Within GW (G₀W₀@PBE), α-quartz-type CO₂ (under 9 GPa pressure) is found to have a calculated band gap Eg of 9.26 eV.
SrGeSe3 in R32 was studied in PW91 (remark: doubtful), where its density of states N(E) averaged over approximately EF ± 0.2 eV equals 0.335 states/eV per atom.
Ag₂BiNbO₆ in R3̄ was studied in DFT (PBE) (remark: doubtful), where its c lattice constant equals 14.23 angstrom and its Bi-site bond length averaged over the 6 nearest neighbours equals 2.158 angstrom.
TlAlPAs in P3m1 was studied in PET-OMAD-S (machine-learned potential), where its lowest ω_opt(Γ) (< 0 if imaginary) equals 42.91 1/cm.
A freestanding sheet of WMoS₃Se was studied in DFT (LDA) (remark: doubtful), where its VBM depth below vacuum equals 6.13 eV.
ordered Sn₀.₅Si₀.₅O₂ in P2₁ was studied in SevenNet-0 (machine-learned potential), where its lowest ω_opt(Γ) (< 0 if imaginary) equals 39.51 1/cm.
LaVO₃ in R3̄c was studied in rSCAN, where its density of states N(E) averaged over approximately EF ± 0.2 eV equals 0.561 states/eV per atom, its spin polarization near the Fermi level equals 100 % and its maximum site-projected spin moment equals 1.759 μB. In experiments on LaVO3 (distorted perovskite, Pnma), the ordered moment is 1.3 μB (for V, neutron scattering).
Within PBE0, ScIn2GaO6 in R3 is found to have a calculated band gap Eg of 4.51 eV.